Simulation summary

ordered Sb3Te0.5Se1.5 in Pm (ε_biax = +3.6% in the (100) plane) was studied in DFT-HSE06, where its theoretical band gap equals 0.00 eV.
Within PBEsol+DMFT, Zr3PtNiAgAl3 in P-6 is found to have a highest long-lived on-site d-electron moment in the paramagnetic (PM) phase of 0.039 μB, a maximum short-time (τ = 0) d-shell moment of 1.004 μB and a QP mass enhancement of 1.015.
SrZn7O8 in P3m1 was studied in r²SCAN+rVV10 (remark: doubtful: it includes the strain energy of another functional's geometry), where its formation energy per atom equals -1.80 eV/atom.
Within MACE-MPA-0 (machine-learned potential), Ti6Fe2Co3Ir in I4mm (-1.5% biaxial strain in the (110) plane) is found to have an energy relative to the unstrained structure of 3.713 meV/atom and a mean in-plane normal stress in the tension-positive convention of -2.880 GPa.
AuRh7 in Fm-3m was studied in GFN1-xTB (tight binding), where its cell volume per atom equals 14.7 Å^3/atom.
Ba2YNbO6 (barium yttrium niobate) in Fm-3m (ε_biax = +0.8% in the (001) plane) was studied in DFT-PBEsol (remark: doubtful), where its mh* (harmonic average over directions) equals 1.418 m₀.
Ti6O in P-31c (+2% biaxial strain in the (0001) plane) was studied in SevenNet-0 (machine-learned potential), where its energy relative to the unstrained structure equals 6.195 meV/atom and its mean in-plane normal stress in the tension-positive convention equals 3.130 GPa.
Within OFR2, MoRhCo6 in P4/mmm is found to have a magnetic moment per atom of 0.86 Bohr magnetons per atom.
Within DFT-PBEsol, In2Ga5 in R-3m (remark: doubtful) is found to have an electronic DOS in a window of about ±0.2 eV centered on the Fermi energy of 0.442 states/eV per atom.
Within DFT-HSE06, NaNi2In2 in C2/m (fixed SrNi2In2 cell) is found to have an electronic DOS in a window of about ±0.2 eV centered on the Fermi energy of 0.412 states/eV per atom, a G_Hill of 19.27 GPa, a VRH-averaged elastic modulus E of 48.93 GPa, a ν_VRH of 0.270, a vL (polycrystal) of 3.264 km s⁻¹ and a transverse elastic wave velocity in the polycrystal of 1.834 km s⁻¹.
Within MVS, Cr2Fe in P-3m1 is found to have a magnetic moment per atom of 0.90 Bohr magnetons per atom.
Within DFT-PBEsol, cubic scandium trifluoride (uniaxial [110] strain of -3%) is found to have a cell volume per atom of 16.2 Å^3/atom. Experiment gives unstrained ScF3 (Pm-3m) a volume of 16.15 Å³/atom (300 K, diffraction).
Within DFT-PBEsol, FeSbSe in P21/c (+2.4% biaxial strain in the (001) plane, other dimensions held) is found to have a conduction-band effective mass of 0.79 m₀.
TiCrAl6 in P4/mmm was studied in DFT (LDA) (remark: doubtful), where its cell volume per atom equals 14.3 Å^3/atom.
Within DFT-PBEsol, RbTlZn2Sb2 in P-3m1 is found to have a theoretical lowest direct band-gap energy E_dir of 0.315 eV.
Within DFT-PBEsol, Fe3PtNi4 in Pmmm is found to have a maximum distance from Ni to its first-shell neighbors of 2.577 Å.
ZrSi3 in Pm-3m was studied in DFT-HSE06, where its formation energy per atom equals -0.10 eV/atom.
La5Cd2Sn in I4/mcm (-3.6% biaxial strain in the (001) plane) was studied in DFT-r2SCAN, where its cell volume per atom equals 32.1 Å^3/atom.
In5PSb4 in Cmmm (at 1 GPa) was studied in DFT-HSE06, where its theoretical band gap equals 0.00 eV.
SnSi5CGe5 in P3m1 was studied in DFT-HSE06, where its theoretical band gap equals 0.00 eV.
W6Mo3Cr3C7N5 in P1 was studied in DFT-HSE06, where its cell volume per atom equals 9.6 Å^3/atom.
Within r²SCAN+SOC, In2GaBAs4 in I-42m is found to have a theoretical lowest direct band-gap energy E_dir of 0.188 eV.
Within DFT (LDA), ReTiSe4 in Cmmm is found to have an electronic DOS in a window of about ±0.2 eV centered on the Fermi energy of 0.888 states/eV per atom.
Mg5BeNiS8 in Immm was studied in evGW@r²SCAN, where its theoretical lowest direct band-gap energy E_dir equals 2.608 eV.